Simulation summary

AlGaV2O8 (Cm) by DFT-PBEsol → V/N 11 Å^3/atom
NbPtAg4 (F-43m) by DFT-HSE06 → V/N 17 Å^3/atom
Sc4TiO8 (C2/m), +1.5% biaxial strain in the (010) plane by DFT-HSE06 → V/N 12 Å^3/atom
Ca4Bi2O (I4/mmm) by DFT-PBEsol → V/N 26 Å^3/atom
SrLu2S2H4 (I4/mmm) by DFT-PBEsol → V/N 14 Å^3/atom
RbF2 (I4/mmm) by DFT-HSE06 → V/N 20 Å^3/atom
CsAlSi (P-6m2) by PET-MAD-S 1.6 (machine-learned potential) → V/N 32 Å^3/atom
Zr3TaC2N2 (R-3m), +3% biaxial strain in the (0001) plane by SCAN+rVV10 → V/N 12 Å^3/atom
Ca3Y2LuRh6 (Cmmm) by BEEF-vdW → V/N 20 Å^3/atom
Zr2NbPd (P4/mmm) by DFT-PBEsol → V/N 19 Å^3/atom
BaMg3Se4 (P63/mmc) by optB88-vdW → V/N 25 Å^3/atom
ScTi2B4 (Immm) by BEEF-vdW → V/N 10 Å^3/atom
AlGaSSe2 (R3m) by r²SCAN+D3(BJ) → V/N 22 Å^3/atom
CsRbO2Cl (Cm) by DFT-PBEsol → V/N 28 Å^3/atom
TiPtZn (P4mm) by SOGGA → V/N 14 Å^3/atom
Sr3GeO5 (P-43m), at 10 GPa by r²SCAN+D3(BJ) → V/N 15 Å^3/atom
NiCu2Zn (P4/mmm) by r²SCAN+rVV10 → V/N 11 Å^3/atom [experiment: volume = 12.01 Å³/atom (diffraction)]
cubic inverse perovskite Ba3SnN by DFT-PBEsol → V/N 32 Å^3/atom
Na2YScS4 (P-3m1) by MS-PBEl → V/N 22 Å^3/atom
CdZrCu4 (F-43m) by DFT-PBEsol → V/N 14 Å^3/atom
Ba2LaRuO6 (P-1), P = 8 GPa by DFT-HSE06 (remark: not the ground state) → V/N 15 Å^3/atom [experiment: Ba2LaRuO6 (P-1) at ambient pressure: volume = 15.59 Å³/atom (diffraction)]
Sr2IrAgC (P4/mmm) by MACE-MPA-0 (machine-learned potential) → V/N 24 Å^3/atom
Ti2MoNi (Fm-3m) by LAK → V/N 15 Å^3/atom
ScMn2Si2 (I4/mmm) by MACE-MPA-0 (machine-learned potential) → V/N 15 Å^3/atom